First-principles data

- Yb-substituted wurtzite AlN (8.33% cation-site substitution), no applied stress, one SQS realization with cell contents Al44Yb4N48: DFT (LDA) (remark: not checked against measurements) lattice constant a 3.143 Å, lattice constant c 4.977 Å
- random wurtzite Al0.833B0.167N alloy: DFT-r2SCAN lattice constant a 3.020 Å, lattice constant c 4.857 Å, mean Al-N bond length 1.880 Å, mean B-N bond length 1.665 Å
- lithium and niobium co-doped GaN, rocksalt phase, at 8.33% and 8.33% of the cation sites, respectively, no applied stress, one SQS realization with cell contents Ga40Li4Nb4N48: r2SCAN+rVV10 (remark: not checked against measurements) lattice constant a 4.241 Å
- Hf0.5Zr0.5O2:Mg (Pca2₁, 6.25% cation-site substitution, 3.12% of O sites vacant for charge balance), no applied stress, one SQS realization with cell contents Hf15Zr15Mg2O62: DFT-r2SCAN (remark: not checked against measurements) lattice constant a 5.236 Å, lattice constant b 5.056 Å, lattice constant c 5.092 Å
- Ge3 Rh5 (Pbam, orthorhombic), c < a < b setting: DFT-r2SCAN lattice constant a 5.480 Å, lattice constant b 10.491 Å, lattice constant c 3.946 Å; vs experiment: a = 5.42, b = 10.32, c = 3.96 Å (cell quoted from ICSD 42776, on the paper's own axes)
- (Mg, Mo)-codoped w-AlN with Mg on 37.5% and Mo on 12.5% of cation sites, no applied stress, one SQS realization with cell contents Al24Mg18Mo6N48: DFT-PBEsol (remark: not checked against measurements; an electronic state is unsure) lattice constant a 3.276 Å, lattice constant c 4.990 Å
- Cu2 Sc1 (I4/mmm, tetragonal): RPBE lattice constant a 3.348 Å, lattice constant c 8.473 Å
- cubic rocksalt (B1) Al0.75Sc0.25N doped with germanium on 12.5% of the cation sites, charge-balanced by vacancies on 4.17% of the cation sites, no applied stress, one SQS realization with cell contents Al28Sc12Ge6N48: DFT (LDA) (remark: not checked against measurements) lattice constant a 4.155 Å
- germanium-alloyed rutile TiO2 containing 1 Ge in place of Ti per 8 formula units, C2/m film in (110) orientation, epitaxial strain η = 0%, ideal rutile axes labeled so that a ≤ b: DFT-PBEsol (remark: not checked against measurements; for one orientation of the dopants) lattice constant a 4.576 Å, lattice constant b 4.576 Å, lattice constant c 2.936 Å, volume per formula unit 30.74 Å³, largest deviation of a cell angle from 90° 0.3 degrees
- perovskite GdScO3, (001) film at -2% biaxial strain, space group P21/m, pseudocubic axes a ≤ b: r2SCAN+rVV10 (remark: not checked against measurements) lattice constant a 3.870 Å, lattice constant b 3.870 Å, lattice constant c 4.024 Å, volume per formula unit 60.20 Å³, mean bond angle at the anions that join octahedra 141.1 degrees, largest deviation of a cell angle from 90° 2.9 degrees
- germanium-alloyed rutile TiO2 containing 1 Ge in place of Ti per 8 formula units, pseudomorphic (110) film on IrO2, Cm symmetry, referred to the ideal rutile axes with a ≤ b: r2SCAN+rVV10 (remark: not checked against measurements; for one orientation of the dopants) lattice constant a 4.467 Å, lattice constant b 4.467 Å, lattice constant c 3.161 Å, volume per formula unit 31.53 Å³, largest deviation of a cell angle from 90° 0.2 degrees
- polar orthorhombic (Pca21) HfO2 with Nd on 6.25% of the cation sites and compensating vacancies on 1.56% of the O sites, (001) film at +2% biaxial strain, one quasi-random Hf30Nd2O63 cell: DFT-r2SCAN (remark: not checked against measurements) lattice constant a 5.380 Å, lattice constant b 5.155 Å, lattice constant c 5.046 Å